Computed values

cesium hexachloroplatinate (#225), uniaxial [001] strain of +0.75% / SevenNet-l3i5 (machine-learned potential) / volume 33 Å³ per atom [experiment: unstrained Cs2PtCl6 (Fm-3m): volume = 29.35 Å³/atom (diffraction)]
Co4GaIn (#187) / LDA / volume 12 Å³ per atom
LiNa3S4 (#187), uniaxial [0001] strain of -2% / PBEsol / volume 20 Å³ per atom
VO (R-3m), +0.5% uniaxial strain along [0001] / mBJ / net magnetic moment 0.0 μB per atom
1T-titanium diselenide (#164), ε_biax = -2% in the (0001) plane / rev-vdW-DF2 / mean Fermi velocity 4.180 10⁵ m/s / energy relative to the unstrained cell 7.710 meV/atom / mean in-plane stress, positive in tension -2.658 GPa
rock-salt LiCl (Fm-3m), -1% biaxial strain in the (001) plane / PBE+D4 (remark: without LO-TO splitting) / highest zone-center phonon frequency 219 cm⁻¹ [experiment: LiCl (Fm-3m): highest zone-centre phonon = 201 cm⁻¹ (film, far-infrared transmission)]
GeO6SnZn2 (#146), ε_biax = -1.6% in the (0001) plane / PBEsol / mean electron effective mass 0.21 electron masses
zircon-type bismuth vanadate, under an applied pressure of 6 GPa / PET-OMAD-S (machine-learned potential) / volume 14 Å³ per atom [experiment: BiVO4 (I41/amd) at ambient pressure: volume = 14.63 Å³/atom (diffraction)]
B1 silicon carbide / PBE+D3(BJ) / volume 8 Å³ per atom [experiment: SiC (24-layer polytype, R3m): volume = 10.37 Å³/atom (diffraction)]
La2O6ZnZr (#225) / MACE-MPA-0+D3(BJ) (machine-learned potential) / formation energy -3.0 eV per atom
Ni3Sn2Sb2 (C2/m), +1% biaxial strain in the (001) plane / PBEsol / density of states within about 0.2 eV of the Fermi level 0.456 states/eV per atom
BeSeO4 (I-4) / LDA / formation energy -1.6 eV per atom [experiment: BeSeO4 (phase not stated): formation enthalpy = -890.36 kJ/mol (298.15 K)]
tetragonal perovskite lead titanate, ε_biax = +2% in the (001) plane / PBEsol (remark: doubtful) / mean electron effective mass 0.77 electron masses
Cd2PbSSe2 (I-4m2), on the lattice of Cd2HgSSe2 / PBE / theoretical smallest direct gap 1.120 eV
Ba2HfO6Zr (#123) / PBE / formation energy -3.3 eV per atom
BiSbSe3, 2D form, in-plane strain: +1.2%, biaxial / PBEsol / ionization potential 5.8 eV
Al2BN3, sheet, +1% biaxial strain in its plane / PBE+D3 / lowest optical phonon at the zone centre (negative if imaginary) 208.1 cm⁻¹
Al3Mo12Ni (#47) / PBE / volume 15 Å³ per atom
Pt (Fm-3m) / vdW-DF-cx / elastic constant C44 78.52 GPa / Poisson's ratio (Hill average) 0.405 / longitudinal speed of sound in a polycrystal 4.069 km/s / transverse speed of sound in a polycrystal 1.625 km/s / elastic Debye temperature 221.2 K [experiment: C44 = 76 GPa (fcc), Poisson's ratio = 0.39, longitudinal speed of sound = 3.96 km/s (polycrystal, 293 K), transverse speed of sound = 1.67 km/s (298 K), Debye temperature = 225 K (fcc, 298 K)]
ε-iron monosilicide (#198), +1.6% strain along [111], no Poisson relaxation / HSE03 (remark: doubtful: the step to a band edge, which was taken from another method's bands, may not hold here) / theoretical smallest direct gap 1.120 eV [experiment: unstrained FeSi (P213): smallest direct gap = 0.08 eV (single crystal, 4.2 K, infrared reflectivity and THz spectroscopy)]
GeN4Si2 (#11), ε_biax = -0.8% in the (001) plane / PET-MAD-S 1.6 (machine-learned potential) / energy relative to the unstrained cell 1.848 meV/atom / mean in-plane stress, positive in tension -3.448 GPa
ZrN (P63/mmc) / WC / volume 12 Å³ per atom [experiment: ZrN (Fm-3m): volume = 11.99 Å³/atom (diffraction)]
C2GaTa (#186), cell parameters taken from GaVC2 / PBE0 / theoretical band gap 1.5 eV
GeO8Si3 (#5) / SevenNet-l3i5 (machine-learned potential) / volume 15 Å³ per atom